DFT results

PET-OMAD-S (machine-learned potential) gives ordered Ta₀.₅Nb₀.₅W₄Mo [Cm] a polycrystalline shear modulus in the Voigt-Reuss-Hill approximation of 104.5 GPa, a modulus of elasticity (Hill average) of 277.4 GPa, a maximum zone-centre vibrational frequency of the computational cell of 253.2 1/cm, a formation energy referenced to the Amm2 phases of NbW₄Mo and TaW₄Mo of 0.310 meV per atom, a polycrystalline Poisson's ratio ν (Hill average) of 0.327 and a longitudinal acoustic velocity (polycrystalline average) of 4.914 km s⁻¹.

PBEsol+DMFT gives FeInRh₂ [P4/mmm] (uniaxial strain ∥ [100]: -3%) a maximum dynamically screened moment of a d shell in the paramagnetic state of 2.992 μB and a largest instantaneous d-shell moment m_inst of 3.120 μB.

PBE0 gives Sc2SiGeSe6 [R3] (-4.5% biaxial strain in the (0001) plane) a theoretical minimum direct band gap of 2.698 eV.

N12 gives Cu₂GaScSe₄ [I4̄2m] a lowest optical phonon frequency at Γ (imaginary shown as negative) of 53.53 1/cm.

MACE-MPA-0 (machine-learned potential) predicts that In₂NV₂ [R3̄m] has a formation energy of -0.43 eV atom⁻¹.

PBEsol gives GaLaZn₃ [I4mm] a (ρλ)_ab of 13.76 10⁻¹⁶ Ω m², a ρλ along the c-axis of 12.73 10⁻¹⁶ Ω m², a polycrystalline Poisson's ratio ν (Hill average) of 0.257, a longitudinal acoustic velocity (polycrystalline average) of 4.499 km s⁻¹, a transverse acoustic velocity v_T in polycrystalline form of 2.572 km s⁻¹ and an elastic-constant Debye temperature T_D of 319.7 K.

TPSS gives Al₄Mo₂Y [I4/mmm] a DOS within ~0.2 eV of E_F of 0.492 states/eV per atom.

HSE06 gives 1T-PdSe2 [P-3m1] (+1.5% shear strain between [0001] and [1-100]) (remark: without LO-TO splitting) a highest phonon wavenumber at q = 0 (without LO–TO splitting) of 248 1/cm. In experiments on unstrained PdSe2 (orthorhombic puckered pentagonal layered, Pbca), the highest zone-centre phonon is 271.5 cm⁻¹ (300 K, Raman).